DFT results

formula	space group	experiment	method	mean atomic volume [Å^3/atom]
C$_{2}$GaNb$_{4}$Si	P$\bar{6}$m2	-	r2SCAN meta-GGA	14.2
MnNiSn	F$\bar{4}$3m	-	r2SCAN meta-GGA	17.1
AuSSb	P2$_{1}$3	-	r2SCAN meta-GGA	23.0
K$_{4}$S$_{4}$V	P4$_{2}$/nmc	-	r²SCAN+rVV10	28.5
CuMg$_{3}$Rh$_{2}$	Cmmm	-	r2SCAN meta-GGA	14.8
GeSi$_{2}$Te$_{3}$Y$_{6}$	C2/m	-	r²SCAN+rVV10	27.3
CaLa2Sc2In5	P4/mbm	-	r2SCAN meta-GGA	27.1
K2LiAsBr6	#148	-	r²SCAN+rVV10	29.0
V2MoCr	F-43m	-	r2SCAN meta-GGA	13.3
Rh3Si	I4/mcm	-	r2SCAN meta-GGA	13.3
I4Cl	P1	-	r²SCAN+rVV10	40.6
C$_{4}$H$_{8}$N$_{2}$O$_{5}$	P2$_{1}$/c	volume 9.01 Å³/atom (100 K, diffraction)	r²SCAN+rVV10	8.4
GaSb$_{3}$Te$_{4}$Y$_{8}$	R$\bar{3}$m	-	r²SCAN+rVV10	29.0
Mn$_{3}$Se$_{6}$Ti	R3	-	r2SCAN meta-GGA	21.4
La2Rh3ZnP4	P-4m2	-	r2SCAN meta-GGA	17.3
Li5NiOF5	P4/mmm	-	r²SCAN+U	8.3